Calculated properties

[r2SCAN] Nb2MoCN2 [#38]: V/N = 10.7 Å³ per atom
[r2SCAN+rVV10] BaSr2PtBO2N [#129]: V/N = 17.0 Å³ per atom
[r2SCAN] Si15O8N14 [#9]: V/N = 11.9 Å³ per atom
[r2SCAN+rVV10] LiCuF6 [#148]: V/N = 10.5 Å³ per atom
[r2SCAN] Sr7BeTa32O88 [#1]: V/N = 13.1 Å³ per atom
[r2SCAN] Zr2O2N [#164]: V/N = 11.8 Å³ per atom
[r2SCAN] NiHf(BO3)2 [R-3]: V/N = 9.6 Å³ per atom
[r2SCAN+U+rVV10] CuCrO4 [#2]: V/N = 12.2 Å³ per atom
[r2SCAN+rVV10] CsThAgPo3 [#63]: V/N = 38.8 Å³ per atom
[r2SCAN] VNi4Cu2Pb [#119]: V/N = 13.6 Å³ per atom
[r2SCAN+rVV10] Ba3PbSe4 [#221]: V/N = 34.3 Å³ per atom
[r2SCAN+rVV10] RbNa2As [Pmmn]: V/N = 31.1 Å³ per atom
[r2SCAN] Hf2Ta4C5 [#166]: V/N = 12.3 Å³ per atom
[r2SCAN] Sc5Th2Zr3C3N7 [Cm]: V/N = 13.4 Å³ per atom
[r2SCAN] BaZr2Ir3Al3 [#129]: V/N = 20.2 Å³ per atom
[r2SCANh] Lu15MgTi7SbO40 [#1]: V/N = 13.8 Å³ per atom
[r2SCAN+rVV10] SrPd4Sn12 [#204]: V/N = 24.7 Å³ per atom
[vdW-DF-cx] MgHg2 [#160]: V/N = 22.1 Å³ per atom [experimental value: MgHg2 (I4/mmm): volume = 21.60 Å³/atom (diffraction)]
[r2SCAN] Sr3Si4Se [#62]: V/N = 27.5 Å³ per atom
[r2SCAN+rVV10] LaPaC2 [#166]: V/N = 18.1 Å³ per atom
[r2SCAN+U+rVV10] Cu3O2(O2) [#2]: V/N = 9.7 Å³ per atom
[r2SCAN] La17Se24 [P1]: V/N = 27.7 Å³ per atom
[r2SCAN] Nb15Mn16Si [#225]: V/N = 14.0 Å³ per atom
[r2SCAN] MgTi5O10 [#11]: V/N = 11.5 Å³ per atom